Simulation summary

RbTlF2 (Amm2) (3 + 3 superlattice) was studied in r²SCAN+rVV10, where its mean bond length at the Rb site for 5-fold coordination equals 2.737 Å. Within MS0, RhNi3 (I4/mmm) is found to have a net magnetization of 0.83 μB/atom. In experiments on PtSi (Pnma), the formation enthalpy is -120 kJ/mol (298.15 K). Within vdW-DF-cx, orthorhombic PtSi (Pnma) (remark: doubtful: it includes the strain energy of another functional's geometry) is found to have a ΔHf of -0.68 eV atom⁻¹. Within HSE06, Pd₂Te (P6₃/mmc, no. 194) is found to have a N(E) within ~0.4 eV of EF of 0.451 states/eV per atom. Within SevenNet-0 (machine-learned potential), V3Cr3Sn2 (R-3) (2 + 2 superlattice) is found to have a GH of 35.89 GPa, a Hill-averaged Young's modulus of 100.4 GPa, a Poisson's ratio (Hill) of 0.399, a polycrystalline longitudinal sound velocity of 5.197 km/s, a transverse acoustic velocity vT in polycrystalline form of 2.129 km/s and a Debye temperature from elastic constants of 295.4 K. Yb2PdPtSb2 (P-4m2) (1 + 1 superlattice) was studied in PBEsol, where its N(E) within ~0.4 eV of EF equals 5.420 states/eV per atom, its GH equals 37.19 GPa, its Hill-averaged Young's modulus equals 98.23 GPa, its Poisson's ratio (Hill) equals 0.321, its polycrystalline longitudinal sound velocity equals 3.629 km/s and its transverse acoustic velocity vT in polycrystalline form equals 1.865 km/s. Within HSE06+D3, In₂SeSH₂ (Pm, no. 6) ((2,2) superlattice) is found to have a mean bond length at the S site for 3-fold coordination of 2.534 Å and a mean bond length at the Se site for 3-fold coordination of 2.620 Å. Within PET-OMat-S (machine-learned potential), V₂Ru₃Ge₂ (R3m, no. 160) is found to have a volume of 14.7 Å³ per atom.